crystal  symmetry  system  functional  result  observed
Zr2As3Se  P4mm  -  r2SCAN+rVV10  shear modulus 65 GPa; tensile modulus 165 GPa  -
Ca2ScPt7As3(105)  I-4m2, #119  -  r2SCAN+rVV10  specific surface energy 1.5 J/m2  -
LiTaN2  R-3m  -  r²SCAN  formation energy of the most stable exchange antisite pair 0.08 eV  -
ScAlCO  R-3m  -  the study of doping limits (r2SCAN+rVV10, against HSE06's band edges)  n-type pinning energy below the CBM -0.34 eV; p-type doping limit above the VBM 0.04 eV  -
Hf3Ti2Ge3  P63/mcm  (11-22) surface  PBEsol  specific surface energy 2.2 J/m2  -
Bi2Se3  R-3m, #166  -  LDA  enthalpy of formation -0.4 eV atom⁻¹  formation enthalpy -139.6 kJ/mol (powder, 298 K, EMF of concentration cells)
CuNbO3F  P-1  -  r²SCAN  shear modulus 45 GPa; tensile modulus 116 GPa  -
Mg5CdO6  C2/m, #12  -  r²SCAN  bulk modulus 161 GPa  -